Simulation summary

With HSE, we obtain for trigonal Ga2SiS2 (P-3m1) a theoretical min. direct gap of 1.75 eV and a theoretical SOC-corrected band gap of 1.73 eV.
With HSE, we obtain for orthorhombic Ta2O5 (Pmmn) a theoretical min. direct gap of 4.40 eV and a theoretical SOC-corrected band gap of 3.76 eV. Experiment gives Ta2O5 (Amm2) a band gap of 4.0 eV (powder, diffuse reflectance). Experiment gives Ta2O5 (phase not stated) a band gap of 3.85 eV (crystalline).
With HSE, we obtain for CsAl3Sb2Te2 (C2/c) a theoretical min. direct gap of 1.95 eV and a theoretical SOC-corrected band gap of 1.75 eV.
With HSE, we obtain for cubic Cs2Mo3Te4 (Pm-3m) a theoretical min. direct gap of 1.50 eV and a theoretical SOC-corrected band gap of 1.26 eV.
With r²SCAN, we obtain for trigonal MgPdWO6 (P312) a theoretical min. direct gap of 1.93 eV.
Calculations on AgBi5Se8 (F-43m) with r2SCAN+rVV10 yield a theoretical min. direct gap of 1.51 eV.
Calculations on Ba12MoSn4P11 (P1) with HSE yield a theoretical min. direct gap of 0.73 eV.
Calculations on monoclinic CsAlTe2 (C2/c) with HSE yield a theoretical min. direct gap of 2.79 eV, a theoretical SOC-corrected band gap of 2.71 eV, a density of 4.27 g/cm3 and a ΔE vs. competing phases of -93 meV atom⁻¹.
Calculations on monoclinic AsSBr (P2_1/c) with HSE06+D3 yield a theoretical min. direct gap of 2.91 eV, a theoretical SOC-corrected band gap of 2.73 eV, a density of 4.18 g/cm3 and a ΔE vs. competing phases of -13 meV atom⁻¹. In experiments on AsSBr (phase not stated), the optical gap is 2.67 eV (absorption edge).
With HSE, we obtain for monoclinic PbSnCl2F4 (Cm) a theoretical min. direct gap of 5.22 eV.
With HSE, we obtain for Ga2TaSbO8 (P2/c) a theoretical min. direct gap of 4.18 eV and a theoretical SOC-corrected band gap of 4.18 eV.
Calculations on rhombohedral Ca3Cu4WO8 (R-3m) with HSE yield a theoretical min. direct gap of 2.35 eV, a theoretical SOC-corrected band gap of 2.16 eV, a density of 4.91 g/cm3 and a ΔE vs. competing phases of 84 meV atom⁻¹.
With HSE06+D3, we obtain for CaIn2Se4 (R-3m) a theoretical min. direct gap of 0.92 eV and a density of 4.95 g/cm3.
With HSE, we obtain for CsRbSe2 (P-62m) a theoretical min. direct gap of 2.11 eV and a theoretical SOC-corrected band gap of 1.91 eV.
Calculations on orthorhombic Li2ZnSe2 (Pmn2_1) with HSE yield a theoretical min. direct gap of 3.20 eV and a theoretical SOC-corrected band gap of 3.09 eV.
With HSE, we obtain for triclinic Pb6La2HfSn2Te13 (P-1) a theoretical min. direct gap of 1.55 eV.